First-principles data

crystal	space group	case	functional	remark	result	measured
MgYZn₄ intermetallic	P6/mmm	-	r²SCAN	-	length of lattice vector a 4.309 Å; lattice parameter c 6.779 Å; density ρ 5.707 g/cm³; mean nearest-neighbour distance 2.664 Å	-
Sb₂O₃ (antimony sesquioxide)	P31c	-	r²SCAN	without LO-TO splitting	highest optical phonon frequency at Γ 659 1/cm	Sb2O3 (Pccn): highest zone-centre phonon 683.3 cm⁻¹ (powder, Raman)
CaBi	P63/mmc	-	BEEF-vdW	-	cell volume per atom 36.4 Å3/atom	-
Co4Si	I4/m	-	MACE-MPA-0 (machine-learned potential)	-	cell volume per atom 10.7 Å3/atom	-
ceria (ceric oxide)	-	-	HSE	-	calculated electronic band gap 3.63 eV	band gap 3.2 eV (fluorite, single crystal, UV-visible absorption)
Zr₆AgGa intermetallic	Pm3̄	-	WC	-	density of electronic states g(E) within roughly 0.2 eV on either side of the Fermi level 0.957 states/eV per atom	-
hafnium tin platinum telluride Hf₂SnPtTe₈	P3m1	-	HSE	-	calculated electronic band gap 0.00 eV	-
Ni5GeAl	P4/mmm	-	PET-OMat-S (machine-learned potential)	-	C44 96.05 GPa; ν_VRH 0.355; longitudinal sound velocity vl (polycrystalline) 5.348 km/s; transverse sound velocity vt of the polycrystalline aggregate 2.536 km/s; elastic-constant Debye temperature TD 367.8 K	-
SrPt₃Tl₂ intermetallic	P6/mmm	-	GGA-PBEsol	-	density of electronic states g(E) within roughly 0.2 eV on either side of the Fermi level 0.290 states/eV per atom; G_Hill 47.10 GPa; Hill-averaged Young's modulus 124.5 GPa; C11 172.6 GPa; C12 65.88 GPa; C13 87.96 GPa	-
InKSe₄TaTl	I222	-	r²SCAN	-	direction-averaged optical dielectric constant 6.364; mean long-wavelength refractive index 2.523	-
Ga₂SbTe₄	I4/m	-	SCAN	-	density of electronic states g(E) within roughly 0.2 eV on either side of the Fermi level 0.710 states/eV per atom	-
Al3B3P4As2	P3m1	-	HSEsol	-	calculated electronic band gap 0.90 eV	-
Al₇As₆P	R3m	on the lattice of Ga7PAs6	HSE	-	calculated direct gap Eg,dir 2.882 eV	-
SrTlB2O6	R-3	-	MACE-MPA-0 (machine-learned potential)	-	C44 25.67 GPa; ν_VRH 0.346; longitudinal sound velocity vl (polycrystalline) 4.583 km/s; transverse sound velocity vt of the polycrystalline aggregate 2.223 km/s; elastic-constant Debye temperature TD 311.8 K	-
C₆NbSi₅	P3m1	-	DFT-LDA	-	density of electronic states g(E) within roughly 0.4 eV on either side of the Fermi level 0.206 states/eV per atom	-
Rh₂Al₃ intermetallic	I4/mmm	-	MACE-MPA-0 (machine-learned potential)	-	largest normal-mode wavenumber at the simulation cell's Brillouin-zone center 366.0 1/cm	-
lithium calcium iridium hydride LiCaIrH₆	F4̄3m	-	r²SCAN	-	E_f -0.65 eV atom⁻¹	-
Al₂GaP₂Sb	I4̄m2	-1.2% uniaxial strain along [001]	r²SCAN	-	calculated electronic band gap 1.25 eV	-
BGa₄Sb₅	Imm2	-	PET-OMAD-S (machine-learned potential)	-	elastic-constant Debye temperature TD 257.3 K	-
3R-niobium(IV) selenide	-	+0.5% biaxial strain in the (0001) plane	BEEF-vdW	-	density of electronic states g(E) within roughly 0.2 eV on either side of the Fermi level 0.985 states/eV per atom; Fermi-surface average of vF 2.109 10⁵ m/s; strain-induced change in total energy 0.536 meV atom⁻¹; half-trace of the in-plane stress tensor (compression negative) 0.832 GPa	-
AgHg2Ga	R3m	-	r²SCAN+SOC	-	E_f 0.07 eV atom⁻¹	-
Cd₂Ag₃ intermetallic	Immm	-	DFT-LDA	-	E_f -0.07 eV atom⁻¹	-
NiGe2	Pnnm	on the lattice of PtGe2	PBEsol+DMFT	-	calculated electronic band gap 0.00 eV	-
LaCu₄In intermetallic	Cmmm	-	GGA-PBEsol	without LO-TO splitting	highest optical phonon frequency at Γ 232 1/cm	-
MoCo2	Cmcm	at 5 GPa	MACE-MPA-0 (machine-learned potential)	-	cell volume per atom 11.8 Å3/atom	-
AgLiSe₄SiZn	I4̄	-	PET-MAD-S 1.6+D3(BJ) (machine-learned potential)	without LO-TO splitting	highest optical phonon frequency at Γ 430 1/cm	-
NbW	Cmmm	at 7.5 GPa	r²SCAN	-	length of lattice vector a 3.186 Å; unit-cell edge length b 4.513 Å; lattice parameter c 4.526 Å; density ρ 14.12 g/cm³; mean nearest-neighbour distance 2.762 Å; minimum first-shell distance around Nb 2.762 Å	-
inverse perovskite InNSc₃	-	-2% uniaxial strain along [111]	HSE	-	softest optical mode frequency at q = 0 (negative if unstable) 155.3 1/cm	-
HfVW₂ intermetallic	Cmmm	on the lattice of NbVW2	r²SCAN	-	mean nearest-neighbour distance 2.615 Å; average of the 14 shortest interatomic distances from the Hf site 2.989 Å	-
MnAuNi intermetallic	I4mm	-	r²SCAN	not the ground state	E_f -0.17 eV atom⁻¹	-
CoPt₂Pd₂ intermetallic	I4mm	on the lattice of CoPt2Ni2	DFT-LDA	-	calculated electronic band gap 0.00 eV	-
BaPdO3	P63mc	-	LAK	doubtful	hole effective mass (harmonic mean over directions) 3.277 m₀	-